Br substituting for Cl (next to 1 Na and 1 Sc) in NaScIn2Cl6 (R3) (1 in 18) was studied in RS-DDH, where its computed widest gap near the Fermi level equals 4.991 eV and its computed gap between filled and empty levels equals 4.991 eV.
A K-on-La substitution (KLa) (site 1 of 2) in bixbyite La2O3 (1/16 substitution) was studied in mBEEF, where its computed widest gap near the Fermi level equals 4.249 eV and its computed gap between filled and empty levels equals 0.000 eV. In the lab, La2O3 (C-form, Ia-3) shows an optical gap of 5.6 eV (film, onset of strong absorption, UV absorption edge).
Within vdW-DF3-opt2, a neutral Te monovacancy (VTe) in cubic Ca4Te3Se (No. 221) (calculated in a cell of 32 atoms) is found to have a computed widest gap near the Fermi level of 1.281 eV and a computed gap between filled and empty levels of 0.308 eV.
A neutral O interstitial defect (O_i) in monoclinic Y3ScIn4N8 (No. 8) (calculated in a cell of 32 atoms) was studied in r²SCANh, where its computed widest gap near the Fermi level equals 2.240 eV and its computed gap between filled and empty levels equals 2.240 eV.
As substituting for S (site 2 of 3) in a sheet of Sn5S6Se4 (1 in 12) was studied in GGA-PBEsol, where its computed widest gap near the Fermi level equals 0.657 eV and its computed gap between filled and empty levels equals 0.000 eV.
Within evGW@r²SCAN, a neutral Ga-on-Al antisite (GaAl) in orthorhombic Ga2AlN3 (No. 20) (calculated in a cell of 48 atoms) is found to have a computed widest gap near the Fermi level of 4.170 eV and a computed gap between filled and empty levels of 4.170 eV. Measurements on Ga2AlN3 (alloy, P63mc) find a band gap of 4.09 eV (film, photoluminescence peak).
Hg substituting for Na (site 1 of 2) in Na2LiIrCl6 (R3) (1 in 8) was studied in mBEEF, where its computed widest gap near the Fermi level equals 1.433 eV and its computed gap between filled and empty levels equals 0.373 eV.
Within r²SCAN+rVV10, a Si-on-Ga substitution (SiGa) (4-fold site) in monoclinic Ga2Al4N3P3 (No. 8) (1/4 substitution) is found to have a computed widest gap near the Fermi level of 0.563 eV and a computed gap between filled and empty levels of 0.000 eV.
Within GGA-PBEsol, a neutral Ca monovacancy (VCa) in triclinic CaCO3 (No. 2) (calculated in a cell of 30 atoms) is found to have a computed widest gap near the Fermi level of 4.853 eV and a computed gap between filled and empty levels of 0.000 eV.
Within HSE, a Cu-on-Cd substitution (CuCd) (site 1 of 6) in orthorhombic Cd8S5SeTe2 (No. 25) (1/16 substitution) is found to have a computed widest gap near the Fermi level of 1.125 eV and a computed gap between filled and empty levels of 0.000 eV.
Within HSE, a neutral S-on-Pt antisite (SPt) in cubic PtS2 (No. 227) (calculated in a cell of 24 atoms) is found to have a computed widest gap near the Fermi level of 1.051 eV and a computed gap between filled and empty levels of 1.051 eV. In experiments on undoped PtS2 (P-3m1), the band gap is 0.95 eV (layer-type structure).
Within HSE, a Mg-on-Sr substitution (MgSr) (4-fold site) in orthorhombic SrHfO3 (No. 63) (Mg doping level: 25%) is found to have a computed widest gap near the Fermi level of 5.647 eV and a computed gap between filled and empty levels of 5.647 eV. Experimentally, undoped SrHfO3 (cubic perovskite, Pm-3m) has a band gap of 6.1 eV.
A neutral Au-on-Cs antisite (AuCs) in orthorhombic Cs2AuBi (No. 63) (calculated in a cell of 32 atoms) was studied in r²SCAN, where its computed widest gap near the Fermi level equals 0.845 eV and its computed gap between filled and empty levels equals 0.845 eV.
Within GGA-PBEsol, tetragonal KAgSe (No. 129) is found to have a computed widest gap near the Fermi level of 0.387 eV and a computed gap between filled and empty levels of 0.387 eV.
Within GGA-PBEsol, a neutral S monovacancy (VS) (6-fold site) in β-CsBiS2 (No. 14) (calculated in a cell of 32 atoms) is found to have a computed widest gap near the Fermi level of 0.928 eV and a computed gap between filled and empty levels of 0.928 eV. In the lab, undoped CsBiS2 (β, CsSbS2 type, P21/c) shows a band gap of 1.43 eV.
Within N12-SX, tetragonal Cs3RbTe2 (No. 115) is found to have a computed widest gap near the Fermi level of 2.555 eV and a computed gap between filled and empty levels of 2.555 eV.